First-principles data

compound, space group, experiment, method, remark, highest-frequency Γ mode without LO–TO splitting [cm⁻¹]
MgZrRh, P4/nmm, -, PET-OMAD-S (machine-learned potential), without LO-TO splitting, 300
HfNiGe2, P4/nmm, -, PBEsol, without LO-TO splitting, 267
CsYMnBr6, P312, -, PBEsol, without LO-TO splitting, 213
TaMo2, P4/mmm, -, SevenNet-0 (machine-learned potential), without LO-TO splitting, 149
FePdAl2, P4/mmm, -, PBEsol, without LO-TO splitting, 427
RuCo2Ni2, C2/m, -, PBEsol, without LO-TO splitting, 279
MgPdF4, Cmmm, -, SevenNet-l3i5 (machine-learned potential), doubtful: it relaxed to a cell whose proportions differ from the given one's by over 8%; without LO-TO splitting, 474
Ti4CuSi4, C2/m, -, MACE-MPA-0 (machine-learned potential), without LO-TO splitting, 421
Sc3Sb2Te, C2/m, -, PBEsol, doubtful: it relaxed to a cell whose proportions differ from the given one's by over 8%; without LO-TO splitting, 226
YHfPt4Ga2, P-6m2, -, PBEsol, without LO-TO splitting, 215
BaZnIn4, Cmcm, -, PBEsol, without LO-TO splitting, 162
Co4Ga3Ge, P4/mmm, -, PET-OMat-S (machine-learned potential), without LO-TO splitting, 233
LaPd4Sn2, I4/mcm, -, PET-OMat-S (machine-learned potential), without LO-TO splitting, 210
Mg3Y4Ru2, P2/m, -, SevenNet-0 (machine-learned potential), without LO-TO splitting, 237
Ta8Pd, I4/mmm, -, PBEsol, without LO-TO splitting, 177
Sr3Ni3Ga4, R3m, -, PBEsol, without LO-TO splitting, 289
Hf2InB2, Cmmm, -, PET-MAD-S 1.6 (machine-learned potential), doubtful: it relaxed to a cell whose proportions differ from the given one's by over 8%; without LO-TO splitting, 956
Al2MnWO8, Cmmm, -, PET-OMat-S (machine-learned potential), without LO-TO splitting, 850
LiCdI3, C2/m, -, PET-MAD-S 1.6+D3(BJ) (machine-learned potential), without LO-TO splitting, 268
AgCuSn, F-43m, -, PBEsol, without LO-TO splitting, 189
SrCaZnP2, Cmc2_1, -, PBEsol, without LO-TO splitting, 295
Mn6FeCo5, Immm, -, MEAM (force field), without LO-TO splitting, 260
Ca2MgNi2, Immm, -, PET-OMat-S (machine-learned potential), without LO-TO splitting, 255
magnesium titanium trioxide, P-1, "MgTiO3 (R-3): highest zone-centre phonon 714 cm⁻¹ (powder, 293 K, Raman spectroscopy)", MACE-MPA-0 (machine-learned potential), without LO-TO splitting, 815
Y4SeS2, R-3m, -, PET-OMAD-S (machine-learned potential), without LO-TO splitting, 312
RuRh2Co2Al5, Cm, -, PET-OMat-S (machine-learned potential), without LO-TO splitting, 373
Mn5Fe2Ni3, Cmmm, -, SevenNet-0 (machine-learned potential), without LO-TO splitting, 278
CdHg2STe2, Imm2, -, PET-OMat-S (machine-learned potential), without LO-TO splitting, 214
Nb3W4Mo, P4mm, -, MACE-MPA-0 (machine-learned potential), without LO-TO splitting, 260
NbCr, Pm-3m, -, MACE-MPA-0 (machine-learned potential), without LO-TO splitting, 231
BaMn3As3, P6_3/m, -, MACE-MPA-0 (machine-learned potential), without LO-TO splitting, 300
Y2AgSe, Cmcm, -, PET-OMat-S (machine-learned potential), without LO-TO splitting, 195